Task: estimate the PET-OMat-S (machine-learned potential) result for Pb2CGe [#160].
Answer: volume 23.1 Å³ per atom

Task: estimate the r²SCAN result for Ga3AlN4 [P3m1] (+3% biaxial strain in the (0001) plane).
Answer: volume 11.6 Å³ per atom

Q: What does r²SCAN give for B2 AlPd [#221]?
A: The volume is 14.2 Å³ per atom.

Experiment gives RbAu (Pm-3m) a volume of 34.41 Å³/atom (293 K, diffraction).
Task: estimate the RPBE result for RbAu [Pm-3m].
Answer: volume 42.5 Å³ per atom